{"compound": "A15 triniobium aluminide", "method": "PBEsol", "volumetric mass density [g cm⁻³]": 7.474, "mean nearest-neighbour distance [Å]": 2.646, "unit-cell edge length a [Å]": 5.140, "mean Al-site bond distance (CN = 12) [Å]": 2.874, "experiment": "density = 7.3 g/cm³ (A15), a = 5.187 Å (experimental column of Table I)"}